| Formula | Symmetry | Case | measured | Theory | Volume [Å³/atom] |
|---|---|---|---|---|---|
| Sr2Ga6O9S2 | R32, rhombohedral | - | - | r2SCANh | 14.4 |
| Ti2MnFeRuCu | Pmm2, orthorhombic | - | - | r2SCAN meta-GGA | 13.7 |
| GeSb2Se6 | C2/m, monoclinic | - | - | r2SCAN+rVV10 | 25.7 |
| BaO | P6_222, hexagonal | - | - | r2SCAN meta-GGA | 22.7 |
| BaCo2NbN3 | I4/mmm, tetragonal | - | - | r2SCAN meta-GGA | 14.0 |
| Cd2SeI2 | I-4m2 | - | - | r2SCAN+D4 | 36.4 |
| AgCuFeCrO4 | Pmc2_1, orthorhombic | - | - | r2SCAN+U | 11.7 |
| Bi4As2S3 | P3m1, trigonal | - | - | r2SCAN+rVV10 | 27.1 |
| Ga2Mo4O9 | P-3c1 | - | - | r2SCAN+U | 11.2 |
| Sc2Au3P4 | P4/mmm, tetragonal | - | - | r2SCAN+rVV10 | 19.1 |
| Sr2YCoO5 | Pbcm | - | - | r2SCAN+U | 13.9 |
| Mn3Zn2Ge5 | Aem2, orthorhombic | - | - | r2SCAN meta-GGA | 16.0 |
| Si2CO6 | Cmcm, orthorhombic | - | - | r2SCAN+rVV10 | 13.5 |
| Cu3MoO3 | P4mm, tetragonal | - | - | r2SCAN meta-GGA | 12.9 |
| Hf2SnW2Se10 | P312 | no spin | - | r2SCAN+rVV10 | 24.6 |
| YCu3Sb3 | P63/m | - | - | r2SCAN+rVV10 | 19.8 |
| MnGaAlTe4 | Pmn2_1, orthorhombic | - | - | r2SCAN+rVV10 | 31.5 |
| Ni12AlO26 | R-3, rhombohedral | - | - | r2SCAN meta-GGA | 10.1 |
| Sb2Po2Te | C2/m, monoclinic | - | - | r2SCAN+rVV10 | 34.5 |
| ZnHfMoO6 | Pbcn, orthorhombic | - | - | r2SCAN meta-GGA | 11.4 |
| Na7AgPd4Te7Se | Cm | - | - | r2SCAN meta-GGA | 26.2 |
| LuRhO3 | C2/c, monoclinic | spin-restricted | - | r2SCAN meta-GGA | 12.2 |
| CaCuCoF7 | C2/c, monoclinic | - | - | HSE06 hybrid DFT | 13.6 |
| GaHfN2 | Cm, monoclinic | - | - | r2SCAN meta-GGA | 12.3 |
| Ga6Se | P-1 | - | - | r2SCAN meta-GGA | 21.2 |
| WN2 | Pn-3m, cubic | - | WN2 (R-3m): volume 13.18 Å³/atom (diffraction) | r2SCAN meta-GGA | 13.3 |
| Bi2PtO5 | P1, triclinic | spin-restricted | - | r2SCAN+rVV10 | 14.0 |
| Ba2PF | Pbca, orthorhombic | - | - | r2SCAN meta-GGA | 29.4 |
| GdCu3O3 | P222_1, orthorhombic | - | - | r2SCAN meta-GGA | 13.9 |
| MnZrSe3 | P4/nmm | - | - | r2SCAN+rVV10 | 23.3 |
| CoNi6Ga | P4/mmm | - | - | r2SCAN meta-GGA | 10.9 |
| FeP3N6 | P-62c, hexagonal | - | - | r2SCAN+rVV10 | 11.6 |